| crystal | symmetry | observed | method | remark | volume [Å³/atom] |
|---|---|---|---|---|---|
| Hf$_4$RhCu | P4/mmm | - | PET-OMAD-S (machine-learned potential) | - | 18.2 |
| Sn$_3$SiS$_6$ | R3 | - | r2SCAN+rVV10 | doubtful: it relaxed to a cell whose proportions differ from the given one's by over 8% | 24.0 |
| LaRuPbSi | P21/m | - | HSE06 hybrid DFT | - | 22.1 |
| Ga$_6$AlInAs$_6$Sb$_2$ | Pm | - | PET-MAD-S 1.6 (machine-learned potential) | - | 25.0 |
| HgMgSe$_2$ | I-42d | - | HSE06 hybrid DFT | - | 27.8 |
| Ga3TeSeS | Cm | - | HSE06+D3 | - | 26.5 |
| Co$_5$NiCu$_{10}$ | Amm2 | - | DFT (PBEsol) | - | 11.0 |
| Fe$_3$Co$_2$ | P4/mmm | - | SevenNet-l3i5 (machine-learned potential) | - | 11.7 |
| SrY$_2$F$_8$ | C2 | - | SevenNet-0 (machine-learned potential) | - | 13.4 |
| Li3LaAu4 | C2/m | - | PET-MAD-S 1.6 (machine-learned potential) | - | 18.7 |
| Ta$_3$Ga$_2$N | P4$_1$32 | - | r2SCAN+rVV10 | - | 14.1 |
| Hg3Zn2S5 | Cm | - | DFT (PBEsol) | - | 22.7 |
| Ti3InAl4N8 | P3m1 | - | r2SCAN meta-GGA | - | 11.8 |
| Sn$_4$Si$_9$C | Cm | - | HISS | - | 21.3 |
| K$_2$TeBr$_4$I$_2$ | C2/m | - | r2SCAN meta-GGA | - | 38.0 |
| Hf$_8$FeCoZn$_2$ | I4/mmm | - | HSE06 hybrid DFT | - | 19.1 |
| hexagonal WC | - | volume 10.38 Å³/atom (300 K, diffraction) | r2SCAN meta-GGA | - | 10.5 |
| GaAl$_3$N$_2$As$_2$ | Cmm2 | - | DFT (PBEsol) | - | 15.8 |
| Hf$_2$Al | I4/mcm | - | r2SCAN meta-GGA | - | 20.2 |
| Ca4Pt3 | R-3m | - | MS-B86bl | - | 24.7 |
| TiTaNb$_3$ | C2/m | - | r2SCAN meta-GGA | - | 17.8 |
| wilkmanite (Ni$_3$Se$_4$) | C2/m | volume 16.79 Å³/atom (diffraction) | PET-OMAD-S (machine-learned potential) | - | 16.0 |
| BaSrTi2O6 | Imm2 | - | MS1 | doubtful | 12.5 |
| Co$_2$Ge$_3$O$_8$ | C2/m | - | HSE06 hybrid DFT | - | 10.4 |